First-principles data

When rhombohedral B1 P2 Sb1 (R3m) (pressurized to 4.5 GPa) is calculated with PBEsol, the volume per atom is 16.4 Å^3/atom. Experiment gives unstrained Ca1 P2 Zn2 (P-3m1) a volume of 19.31 Å³/atom (diffraction). We ran PBE+D3 on trigonal Ca1 P2 Zn2 (P-3m1) (+0.75% equibiaxial strain in (11-20)) and found that its volume per atom is 19.0 Å^3/atom. Experimentally, InN (P63mc) has a volume of 15.39 Å³/atom (diffraction). When indium nitride (InN) is calculated with PBE+D3, the volume per atom is 16.0 Å^3/atom. We ran MACE-MPA-0 (machine-learned potential) on monoclinic Be3 Cd1 O4 (Pm) and found that its volume per atom is 9.9 Å^3/atom. When orthorhombic Co4 Pd1 Pt3 (Pmmm) (pressurized to 4 GPa) is calculated with PBEsol, the volume per atom is 12.6 Å^3/atom. When trigonal Cd3 S8 Zn5 (P3m1) (uniaxial strain ε = +1% along [1-100]) is calculated with r²SCAN, the volume per atom is 21.7 Å^3/atom. When trigonal Mn1 O6 Zn5 (P3m1) (uniaxial strain ε = +3% along [11-20]) is calculated with PET-OMat-S (machine-learned potential), the volume per atom is 12.8 Å^3/atom. We ran PBEsol+U on orthorhombic Hf1 O8 Si2 Sn1 (Immm) and found that its volume per atom is 10.0 Å^3/atom. When monoclinic Cr3 Ge1 Na3 O8 (P2/m) is calculated with PBEsol, the volume per atom is 10.7 Å^3/atom. We ran SevenNet-l3i5 (machine-learned potential) on monoclinic Pd2 Pt1 Ru1 Si4 (Pm) and found that its volume per atom is 14.8 Å^3/atom. We ran PBEsol on rhombohedral Cd1 S5 Zn4 (R3m) (-2.4% equibiaxial strain in (10-10)) and found that its volume per atom is 19.7 Å^3/atom. Measurements on MnCO3 (R-3c) find a volume of 10.29 Å³/atom (295 K, diffraction). We ran PBEsol on calcite-type manganese carbonate and found that its volume per atom is 9.9 Å^3/atom. As measured, HfGeO4 (I41/a) has a volume of 10.34 Å³/atom (diffraction). We ran PBE on tetragonal hafnium germanate (HfGeO4) (I4_1md) and found that its volume per atom is 11.3 Å^3/atom. When Sn2Ge3Se2Te3 (Cm) (-1.5% biaxial strain in the (001) plane) is calculated with PBEsol, the volume per atom is 26.0 Å^3/atom. When NbCrSi (P3m1) is calculated with PBEsol, the volume per atom is 14.6 Å^3/atom. We ran MACE-MPA-0 (machine-learned potential) on CsAsO2 (P63/mmc) and found that its volume per atom is 17.3 Å^3/atom. When orthorhombic Ga2 In1 P1 Sb2 (Imm2) (uniaxial strain ε = +1.6% along [100]) is calculated with PBE, the volume per atom is 29.2 Å^3/atom. We ran PBE on BaAl2HfO6 (R3) and found that its volume per atom is 11.6 Å^3/atom. We ran PBEsol on Ti3PtSi4 (Pm) (+2% biaxial strain in the (001) plane) and found that its volume per atom is 14.6 Å^3/atom. We ran PBEsol on RbI3 (I4/mmm) and found that its volume per atom is 40.8 Å^3/atom. Experiment gives unstrained MgF2 (P42/mnm) a volume of 10.87 Å³/atom (diffraction). We ran PET-OMAD-S (machine-learned potential) on fluorite MgF2 (Fm-3m) (-1% uniaxial strain along [110]) and found that its volume per atom is 10.0 Å^3/atom. When Ba2FeNbO6 (P4/mmm) (+1.5% biaxial strain in the (001) plane) is calculated with PET-OMat-S (machine-learned potential) (remark: not the ground state), the volume per atom is 14.2 Å^3/atom. When Ga3AlAs4 (I-42m) (+3% uniaxial strain along [100]) is calculated with GFN1-xTB (tight binding), the volume per atom is 23.7 Å^3/atom. When tetragonal As3 Cs1 Hg4 (P4/mmm) is calculated with r²SCAN, the volume per atom is 28.5 Å^3/atom.